Simulation summary

With HSE06 hybrid DFT, we obtain for a sheet of YScCl6 (space group R3) (2 layers) a theoretical band gap of 5.68 eV.
Calculations on ordered Sc$_{0.5}$Al$_{0.5}$N (space group P4/mmm, #123) with HSE06 hybrid DFT yield a theoretical band gap of 1.81 eV.
Calculations on a sheet of WMoSeSTe2 with r2SCAN meta-GGA yield a theoretical band gap of 1.27 eV.
With SCAN, we obtain for CuAu-ordered AlGaAs2 (space group P-4m2) a theoretical band gap of 1.36 eV.
With HSE06@PBE, we obtain for a (11$\bar{2}$0) slab of PbCdSSe (space group R3m, #160) (6.1 Å thick layer) a theoretical band gap of 2.21 eV.
Calculations on Ta$_{2}$Co (space group I4/mcm, #140) with r2SCAN meta-GGA yield a theoretical band gap of 0.00 eV. In the lab, it shows a band gap of 0 eV (C16, a metal, no gap).
Calculations on ordered BaZr$_{0.5}$Ti$_{0.5}$O$_{3}$ (space group P4/mmm, #123) with DFT (PBE) yield a theoretical band gap of 2.32 eV. When BaZr0.5Ti0.5O3 (alloy, Pm-3m) is measured, the band gap is 3.3 eV (diffuse reflectance).
With SCC-DFTB (tight binding), we obtain for a (11$\bar{2}$0) slab of silver (space group R$\bar{3}$m, #166) (5.7 Å thick layer) a theoretical band gap of 0.00 eV. Measurements on bulk Ag (Fm-3m) find a band gap of 0 eV (a metal, no gap).
Calculations on ordered W$_{0.5}$Mo$_{0.5}$Se$_{0.5}$Te$_{0.5}$S (space group P3m1, #156) with HSE06@PBE yield a theoretical band gap of 1.04 eV.
With r2SCAN meta-GGA, we obtain for a (010) slab of Ti$_{6}$C$_{5}$N (space group C2/m, #12) (9.0 Å thick layer) a theoretical band gap of 0.00 eV.
With HSE06 hybrid DFT, we obtain for alpha-tin monosulfide a theoretical band gap of 1.28 eV. Measurements on it find a band gap of 1.08 eV (300 K, optical absorption).
With optB88-vdW, we obtain for a (0001) slab of Re$_{3}$Ni (space group P6$_{3}$/mmc, #194) (4.4 Å thick layer) a theoretical band gap of 0.00 eV.
Calculations on ordered Cs$_{0.5}$K$_{0.5}$Cl (space group P4/mmm, #123) with HSE06 hybrid DFT yield a theoretical band gap of 5.87 eV.
With DFT-LDA, we obtain for a sheet of β-GaS (space group P63/mmc) (3 layers) a theoretical band gap of 1.75 eV. In the lab, GaS (hexagonal layered, P63/mmc) shows an optical gap of 3.02 eV (few layers, film, 2 layers, UV-visible absorption spectroscopy).
With HSE06@PBE, we obtain for a freestanding sheet of CdTeMoO$_{6}$ (space group P$\bar{4}$2$_{1}$m, #113) (1L nanosheet) a theoretical band gap of 4.63 eV. When bulk CdTeMoO6 (tetragonal, P-421m) is measured, the band gap is 3.59 eV.
With r2SCAN meta-GGA, we obtain for a (11$\bar{2}$0) slab of ScGaZnO$_{4}$ (space group R3m, #160) (4.9 Å thick layer) a theoretical band gap of 3.04 eV.
With HSE06 hybrid DFT, we obtain for a (001) surface slab of zinc tin antimonide (about 14 Å thick, with arsenic in place of the outermost antimony) a theoretical band gap of 0.00 eV.
Calculations on eitelite Na$_{2}$MgC$_{2}$O$_{6}$ with DFT (PBE) yield a theoretical band gap of 4.43 eV.
With DFT (PBEsol), we obtain for a (010) slab of TaNbO$_{5}$ (space group Cm, #8) (5.8 Å thick layer) a theoretical band gap of 2.44 eV.
With DFT (PBEsol), we obtain for a (11$\bar{2}$0) slab of ordered CdSe$_{0.5}$Te$_{0.5}$ (space group R3m, #160) (8.9 Å thick layer) a theoretical band gap of 1.33 eV.
Calculations on a (001) slab of ordered Hf$_{0.5}$Ti$_{0.5}$O$_{2}$ (space group P2/c, #13) (7.6 Å thick layer) with HSE06 hybrid DFT yield a theoretical band gap of 3.80 eV. Experimentally, Hf0.5Ti0.5O2 (orthorhombic, Pbcn) has an optical gap of 3.42 eV (film, annealed, indirect allowed transition, XPS Hf:Ti 0.38:0.62, optical absorption).
Calculations on a (100) slab of ordered Ge$_{0.8}$Si$_{0.2}$ (space group C2/m, #12) (17.4 Å thick hydrogen-passivated film) with WC yield a theoretical band gap of 0.55 eV. Measurements on bulk Ge0.8Si0.2 (diamond, random alloy, Fd-3m) find a band gap of 0.85 eV (300 K).
With HSE06@PBE, we obtain for a (001) slab of ordered Ge$_{0.5}$Si$_{0.5}$O$_{2}$ (space group P2$_{1}$, #4) (7.0 Å thick layer) a theoretical band gap of 4.88 eV.
With DFT (PBE), we obtain for a (10$\bar{1}$0) slab of silver subfluoride (Ag$_{2}$F) (space group P$\bar{3}$m1, #164) (10.2 Å thick layer) a theoretical band gap of 0.00 eV. When bulk Ag2F (P-3m1) is measured, the band gap is 0 eV (a metal, no gap).